Calculated properties

Calculations on P_N (next to 1 Y and 5 Zr) in YZr2N3 (I4/mmm) (site fraction 1/15) with r2SCAN yield a ΔE_sub of 2.39 eV. Calculations on a (100)-oriented surface of HgSe (Pmn2_1) (d_slab = 3.9 Å) with HSE06 yield a calculated VBM–CBM gap of 1.74 eV. As measured, bulk HgSe (F-43m) has a band gap of 0.0 eV (zero-gap material). With BLYP+U, we obtain for Mo_Mg in double perovskite MgLa2GeO6 (site fraction 1/4) a total spin moment per cell of 2 Bohr magnetons and a largest atomic spin magnetic moment of 1.785 Bohr magnetons. Calculations on a slab cut parallel to the (100) plane of Ta2WMn (approx. thickness: 9 Å, orientation: {110} (parent cubic basis), substitution: Re for outermost Mn) with r2SCAN yield a mean density of states in a window of roughly ±0.2 eV centred on E_F of 0.713 states/eV per atom. With r2SCAN, we obtain for Nb_W (site 1 of 2) in ordered W0.8Mo0.2C (P-6m2) (site fraction 1/16) a cell length a of 2.917 Å, a length of lattice vector c of 14.18 Å, an average distance from the impurity site to the 6 nearest atoms of 2.238 Å and an atomic volume change ΔΩ/Ω_0 of 0.488 %. Calculations on neutral v_Mg in MgHf3N4 (Pm-3m) (32-atom supercell, elemental reference states) with PBEsol (remark: doubtful) yield a formation energy of 1.84 eV. Calculations on a (101)-oriented surface of V8Cr (I4/mmm) (d_slab = 11.1 Å) with PBEsol yield a mean density of states in a window of roughly ±0.2 eV centred on E_F of 1.417 states/eV per atom. With HSE06, we obtain for Ag_Pt in Hf6PtGe2 (P31m) (site fraction 1/6) a mean density of states in a window of roughly ±0.4 eV centred on E_F of 0.596 states/eV per atom. Calculations on HfTi5Ga6 (Immm) with r²SCAN+SOC yield a mean density of states in a window of roughly ±0.4 eV centred on E_F of 0.645 states/eV per atom. Calculations on Ge_Ga in AgCuGa (P-6m2) (site fraction 1/12) with HSE06 (remark: doubtful: it includes the strain energy of another functional's geometry) yield a ΔE_sub of 0.56 eV. With LDA, we obtain for a (0001)-oriented surface of Pt3Cu2 (R-3m) (d_slab = 10.8 Å) a mean density of states in a window of roughly ±0.2 eV centred on E_F of 1.000 states/eV per atom. With PBEsol, we obtain for IrGa4Al (I4/mcm) a mean density of states in a window of roughly ±0.4 eV centred on E_F of 0.388 states/eV per atom. With r2SCAN, we obtain for a (001)-oriented surface of MoNi2 (I4/mmm) (d_slab = 5.4 Å) a mean nearest-neighbor separation of 2.558 Å, a vertical distance between the film's topmost and bottommost nuclei of 3.564 Å and a minimum nearest-neighbour distance of 2.558 Å. With mBEEF, we obtain for Pt_Ni (next to 2 In, 6 Ni and 3 Sb) in Ni6In2SnSb (P-6m2) (site fraction 1/24) a mean density of states in a window of roughly ±0.4 eV centred on E_F of 0.585 states/eV per atom. Calculations on neutral v_Fe in FeNiZn2 (P4mm) (32-site supercell) with r2SCAN yield a mean density of states in a window of roughly ±0.4 eV centred on E_F of 0.468 states/eV per atom, a spin polarization near E_F of -36.90 %, a total spin moment per cell of 23.67 Bohr magnetons and a largest atomic spin magnetic moment of 3.015 Bohr magnetons. With r2SCAN, we obtain for MnBiSe2I (C2/m) (remark: not the ground state) a cell length a of 13.51 Å, a b of 4.121 Å, a length of lattice vector c of 10.17 Å and a ∠(a, c) of the conventional cell of 91.68 deg. Experiment gives it a = 13.428, b = 4.112, c = 10.13 Å (single crystal, single-crystal diffraction, on the paper's own axes).